crystal  symmetry  observed  theory  result
ZrCo2  No. 227  density = 8.46 g/cm³, a = 6.9 Å (C15)  GGA-PBEsol  density 8.841 g/cm³; mean distance to the nearest neighbour 2.542 Å; lattice constant a 6.798 Å; mean distance from the Zr site to its 16 nearest neighbours 2.850 Å
columbite TiO2  -  density = 4.39 g/cm³ (srilankite), a = 4.531, b = 5.501, c = 4.906 Å (powder, on the paper's own axes)  GGA-PBEsol  density 4.348 g/cm³; mean distance to the nearest neighbour 1.871 Å; lattice constant a 4.541 Å; lattice constant b 5.498 Å; lattice constant c 4.886 Å; mean distance from the Ti site to its 6 nearest neighbours 1.967 Å
LiI  No. 225  density = 4.08 g/cm³ (cubic), a = 6.06 Å (rock salt, X-ray diffraction)  r²SCAN  density 4.127 g/cm³; mean distance to the nearest neighbour 2.997 Å; lattice constant a 5.995 Å; mean distance from the Li site to its 6 nearest neighbours 2.997 Å
MnTe2  No. 205  density = 6.15 g/cm³ (from lattice constant), a = 6.94 Å (cP12)  GGA-PBE  density 6.896 g/cm³; mean distance to the nearest neighbour 2.754 Å; lattice constant a 6.685 Å; mean distance from the Mn site to its 6 nearest neighbours 2.754 Å
Cd4CF4  No. 139  -  r²SCAN  density 7.282 g/cm³; mean distance to the nearest neighbour 2.277 Å; lattice constant a 4.584 Å; lattice constant c 11.67 Å; mean distance from the F site to its 4 nearest neighbours 2.464 Å
RuNi  No. 221  -  GGA-PBE  density 10.69 g/cm³; mean distance to the nearest neighbour 2.526 Å; lattice constant a 2.917 Å; mean distance from the Ni site to its 8 nearest neighbours 2.526 Å
MnRuCo2Sn2  No. 164  -  GGA-PBE  density 9.585 g/cm³; mean distance to the nearest neighbour 2.618 Å; lattice constant a 4.319 Å; lattice constant c 5.483 Å; mean distance from the Sn site to its 11 nearest neighbours 2.761 Å
PbSi2C2Sn  No. 156  -  GGA-PBEsol  density 6.505 g/cm³; mean distance to the nearest neighbour 2.100 Å; lattice constant a 3.245 Å; lattice constant c 11.37 Å; mean distance from the Pb site to its 3 nearest neighbours 3.174 Å